DFT results

crystal	space group	theory	mean atomic volume [Å3/atom]	experiment
L12 PdAu3	Pm-3m	rev-vdW-DF2	16.9	-
cesium holmium zinc telluride CsHoZnTe3	Cmcm, orthorhombic	BEEF-vdW	38.1	volume 35.31 Å³/atom (153 K, diffraction)
rutile MnF2	P42/mnm	r2SCAN meta-GGA	13.1	volume 13.11 Å³/atom (diffraction)
w-InN	-	RPBE	16.5	volume 15.39 Å³/atom (diffraction)
orthorhombic LaGaO3	Pnma, orthorhombic	rVV10	12.4	volume 11.78 Å³/atom (diffraction)
defect pyrochlore AgSbO3	-	DFT-LDA	13.2	volume 13.44 Å³/atom (298 K, diffraction)
LaRu4P12	Im-3	PBEsol, at 300 K with vibrations, on the crystal relaxed again in that	15.3	-
CsSbS2	P21/c, monoclinic	HSEsol	31.9	volume 32.64 Å³/atom (diffraction)
zinc-blende CdTe	F-43m, cubic	LAK	37.5	volume 34.01 Å³/atom (diffraction)
stannite Cu2CdSnSe4	I-42m	BLYP	27.1	volume 24.26 Å³/atom (diffraction)
yttrium molybdenum oxide Y2Mo4O15	P21/c, monoclinic	DFT (PBEsol)	15.8	volume 15.79 Å³/atom (293 K, diffraction)
rock-salt RbBr	Fm-3m, cubic	rVV10	40.4	volume 40.65 Å³/atom (diffraction)